First-principles data

Y2SbO2 (space group I4/mmm) | SevenNet-l3i5 (machine-learned potential) | energy of formation -2.69 eV/atom
NaLiBaSnO₄ (space group I4̄, #82) | PBEsol | energy of formation -2.02 eV/atom
GaSe (space group Pnnm) | LDA (remark: doubtful: it includes the strain energy of another functional's geometry) | energy of formation -0.43 eV/atom; vs measured: GaSe (P-6m2): formation enthalpy = -0.824 eV/atom (298 K)
CsRbSeF₆ (space group P3m1, #156) | HSE06 | energy of formation -2.26 eV/atom
AgY₂AsTe₂ (space group I4̄m2, #119) | HSE06 | energy of formation -1.05 eV/atom
Ta₃FeRh₂ (space group P4/mmm, #123) | LDA (remark: doubtful: it includes the strain energy of another functional's geometry) | energy of formation -0.35 eV/atom
Mg₂CoZn₃ (space group R3̄m, #166) | HSE06 | energy of formation 0.00 eV/atom
Al3P2As (space group P3m1) | HSE06 (remark: doubtful: it includes the strain energy of another functional's geometry) | energy of formation -0.70 eV/atom
ordered W₀.₅Mo₀.₅Pt (space group P4/mmm, #123) | r²SCAN+SOC (remark: doubtful: it includes the strain energy of another functional's geometry) | energy of formation -0.20 eV/atom
TaMn₄Pt (space group F4̄3m, #216) | PBEsol | energy of formation -0.24 eV/atom
Al₄NP₂Sb (space group P3m1, #156) | PBEsol | energy of formation -0.34 eV/atom
YRu₂Ga₂B (space group P4/mmm, #123) | LDA | energy of formation -0.61 eV/atom
Cs₂ThCl₄I₂ (space group C2/m, #12) | PBEsol | energy of formation -2.02 eV/atom
Mg2AuAg (space group P4/mmm) | HSE06 (remark: doubtful: it includes the strain energy of another functional's geometry) | energy of formation -0.42 eV/atom
AcLuSe₃ (space group Cmcm, #63) | r²SCAN+rVV10 | energy of formation -2.28 eV/atom
CsTlBr₂ (space group R3̄m, #166) | PET-OMAD-S (machine-learned potential) | energy of formation -1.37 eV/atom